Within r2SCAN, the Fe-Ga-Al compound Fe7GaAl4 (P4/mmm) is found to have a maximum local magnetic moment of 2.80 μB, a net magnetization of 0.56 T, a magnitude of the spin polarisation P at the Fermi energy of 19 % and an energy gain of the FM state over the most stable alternative spin configuration of -12 meV per magnetic atom. Within r2SCAN, MnZn15Ge16P32 (I-4) (remark: the magnetic order is undecided) is found to have a maximum local magnetic moment of 3.98 μB and a net magnetization of 0.05 T. Laves phase U2Fe3Ge was studied in r2SCAN, where its maximum local magnetic moment equals 2.33 μB, its net magnetization equals 0.25 T and its magnitude of the spin polarisation P at the Fermi energy equals 44 %. When it is measured, the saturation moment per atom is 0.1667 μB (2 K, magnetisation). Within r2SCAN, A15 Nb3Sn (remark: the magnetic order is undecided) is found to have a maximum local magnetic moment of 0.10 μB, a net magnetization of 0.08 T, a magnitude of the spin polarisation P at the Fermi energy of 19 % and an energy gain of the FM state over the most stable alternative spin configuration of 1.9 meV per magnetic atom. Within r2SCAN, the Hf-Nb-Fe compound Hf3NbFe8 (P3m1) is found to have a maximum local magnetic moment of 2.60 μB, a net magnetization of 1.03 T, a magnitude of the spin polarisation P at the Fermi energy of 18 % and an energy gain of the FM state over the most stable alternative spin configuration of 37 meV per magnetic atom. Within r2SCANh, FeGa7Al24N32 (Cm) (remark: the magnetic order is undecided) is found to have a maximum local magnetic moment of 3.70 μB and a net magnetization of 0.09 T. Within r2SCAN, the Nb-Ni compound NbNi2 (Fd-3m) is found to have a maximum local magnetic moment of 0.55 μB, a net magnetization of 0.43 T, a magnitude of the spin polarisation P at the Fermi energy of 11 % and an energy gain of the FM state over the most stable alternative spin configuration of 26.9 meV per magnetic atom. LaPdO3 (lanthanum palladium oxide) (Pnma) was studied in r2SCANh, where its maximum local magnetic moment equals 0.51 μB and its net magnetization equals 0.14 T. TiMn2Al5 (P4/mmm) was studied in r2SCAN, where its maximum local magnetic moment equals 3.17 μB, its net magnetization equals 0.60 T, its magnitude of the spin polarisation P at the Fermi energy equals 31 % and its energy gain of the FM state over the most stable alternative spin configuration equals 6 meV per magnetic atom. the Fe-Pd compound Fe4Pd5 (I4/mmm) was studied in r2SCAN, where its maximum local magnetic moment equals 3.29 μB, its net magnetization equals 1.34 T, its magnitude of the spin polarisation P at the Fermi energy equals 72 % and its energy gain of the FM state over the most stable alternative spin configuration equals 32 meV per magnetic atom. Within r2SCAN, Mn5FeCo6 (Cmmm) is found to have a maximum local magnetic moment of 3.07 μB, a net magnetization of 2.14 T, a magnitude of the spin polarisation P at the Fermi energy of 83 % and an energy gain of the FM state over the most stable alternative spin configuration of 26 meV per magnetic atom. EuMoO4 (europium molybdenum oxide) (I41/a) was studied in r2SCANh, where its maximum local magnetic moment equals 6.71 μB, its net magnetization equals 0.96 T and its energy gain of the FM state over the most stable alternative spin configuration equals 4 meV per magnetic atom. Within r2SCAN, CsCaCo4P4 (cesium calcium cobalt phosphide) (P4/mmm) (remark: the magnetic order is undecided) is found to have a maximum local magnetic moment of 0.44 μB, a net magnetization of 0.11 T, a magnitude of the spin polarisation P at the Fermi energy of 25 % and an energy gain of the FM state over the most stable alternative spin configuration of 0.0 meV per magnetic atom. La6HfO12 (lanthanum hafnium oxide) (R-3) was studied in r2SCAN, where its maximum local magnetic moment equals 0.29 μB, its net magnetization equals 0.08 T, its magnitude of the spin polarisation P at the Fermi energy equals 99 % and its energy gain of the FM state over the most stable alternative spin configuration equals 13 meV per magnetic atom. Within r2SCAN, LaCo2GeN (Cmcm) is found to have a maximum local magnetic moment of 1.32 μB, a net magnetization of 0.00 T, a magnitude of the spin polarisation P at the Fermi energy of 0.00 % and an energy gain of the FM state over the most stable alternative spin configuration of -21 meV per magnetic atom. Within r2SCAN, TbMn2Si2 (terbium manganese silicide) (I4/mmm) (remark: 4f moments left out) is found to have a maximum local magnetic moment of 3.18 μB, a net magnetization of 0.00 T, a magnitude of the spin polarisation P at the Fermi energy of 0.00 % and an energy gain of the FM state over the most stable alternative spin configuration of -36 meV per magnetic atom. As measured, TbMn2Si2 (I4/mmm) has an ordered moment of 8.9 μB (for Tb, 4.2 K, neutron powder diffraction) and a saturation moment per atom of 1.12 μB (ThCr2Si2 type, powder, 4.2 K, at 20 kOe, Faraday method).